Simulation summary

Experimentally, HfTiO4 (orthorhombic alpha-PbO2 type, disordered, Pbcn) has a formation enthalpy of -2034 kJ/mol (powder, 298 K, oxide-melt solution calorimetry with tabulated oxide enthalpies). We ran r²SCANh on orthorhombic ordered Hf0.5Ti0.5O2 in Cmmm and found that its formation energy is -3.5 eV/atom.
We ran GGA-PBE on Nb3In in Pm-3n and found that its formation energy is 0.0 eV/atom.
When ZnAl2O4 (Fd-3m) is measured, the formation enthalpy is -2067 kJ/mol, or -3.06 eV/atom (cubic). When ZnAl2O4 spinel is calculated with HSE06, the formation energy is -2.8 eV/atom.
We ran HSE06 on rhombohedral F6 K1 Tl3 in R-3 and found that its formation energy is -2.1 eV/atom.
We ran r²SCAN on tetragonal Cu3 S4 Ta1 in I-42m and found that its formation energy is -0.7 eV/atom.
When C5H2NBrCl4 in P1 is calculated with r²SCAN+D4, the formation energy is 0.0 eV/atom.
When rhombohedral Ba1 F6 Hg1 Tl2 in R3 is calculated with GGA-PBEsol, the formation energy is -2.2 eV/atom.
We ran r²SCAN+rVV10 on trigonal Ag1 Al1 Eu2 Sn2 in P3m1 and found that its formation energy is -0.6 eV/atom.
We ran r²SCAN on hexagonal Fe1 Ge1 Ti1 in P-62m and found that its formation energy is -0.5 eV/atom.
When monoclinic Au1 Cu2 F8 K1 in C2/m is calculated with r²SCAN, the formation energy is -1.8 eV/atom.
We ran r²SCAN+rVV10 on orthorhombic Mg1 Mn4 Te5 in C2221 and found that its formation energy is -0.6 eV/atom.
When tetragonal Na2 Nb1 O4 Rb1 in I-42m is calculated with r²SCAN, the formation energy is -2.4 eV/atom.
When CaIrReO6 in P21 is calculated with r²SCAN+rVV10, the formation energy is -1.9 eV/atom.
We ran HSE06 on Cs2RbTaS4 in P212121 and found that its formation energy is -1.4 eV/atom.
When orthorhombic Ag1 K1 S1 in Cmcm is calculated with r²SCAN, the formation energy is -0.8 eV/atom.
We ran r²SCAN on cubic ordered Cs0.75Rb0.25I in Im-3m and found that its formation energy is -1.8 eV/atom.